First-principles data

According to MACE-MPA-0 (machine-learned potential), ordered Sn4BiAs0.5P1.5 in Pm, no. 6 (remark: doubtful: it relaxed to a cell whose proportions differ from the given one's by over 8%) has a volume per atom of 26.5 Å³/atom. According to DFT (PBEsol), ScPt2Au in P4/mmm, no. 123 has a D(E) averaged from about 0.2 eV below to about 0.2 eV above E_F of 0.099 states/eV per atom. According to SevenNet-0 (machine-learned potential), BiInTeSe in R3m (remark: doubtful: it relaxed to a cell whose proportions differ from the given one's by over 8%) has a bulk elastic modulus of 28 GPa. According to HSE06+D3(BJ), tetradymite-type Sb2SeTe2 ((11-20) in-plane biaxial strain of -1%) has a theoretical band-gap energy of 0.21 eV. As measured, unstrained Sb2SeTe2 (R-3m) has a band gap of 0.34 eV (296 K, optical transmission). At the r2SCAN meta-GGA level, Cu7Cd in Fm-3m, no. 225 shows a cell length a of 7.384 Å, a ρ of 9.195 g cm⁻³, a mean NN distance of 2.611 Å, a smallest first-neighbour distance of cadmium of 2.611 Å and a longest Cd bond length in the first coordination shell of 2.611 Å. At the r2SCAN meta-GGA level, Ta2W3Mo2 in R-3m, no. 166 ((0001) in-plane biaxial strain of -2%) shows a D(E) averaged from about 0.2 eV below to about 0.2 eV above E_F of 0.341 states/eV per atom, a strain energy of 15.23 meV per atom and an average in-plane stress (σ_xx + σ_yy)/2 (tensile > 0) of -7.669 GPa. At the DFT (PBEsol) level, Lu2ScInN in P4/mmm, no. 123 shows a volume per atom of 19.0 Å³/atom. According to PET-OMat-S (machine-learned potential), iridium diboride in Pmmn, no. 59 has a volume per atom of 9.5 Å³/atom. At the HSE06 hybrid DFT level, Cs2TaOBr5 in I4mm, no. 107 shows a ρ of 4.380 g cm⁻³, a mean NN distance of 2.682 Å, a cell length a of 7.567 Å, a cell length c of 11.42 Å and an avg. 1NN shell distance (Br site) of 2.618 Å. According to HSE06 hybrid DFT, CaLaFe4Ge4 in P4/mmm, no. 123 (remark: doubtful: the cell isn't fully relaxed) has a formation energy per atom of -0.35 eV/atom. At the DFT (PBEsol) level, Au2Sn2Te3 in Cmce shows a D(E) averaged from about 0.4 eV below to about 0.4 eV above E_F of 0.235 states/eV per atom. At the r2SCAN meta-GGA level, HfZr2Rh3 in Immm, no. 71 ((001) in-plane biaxial strain of -1.5%) shows a volume per atom of 17.6 Å³/atom.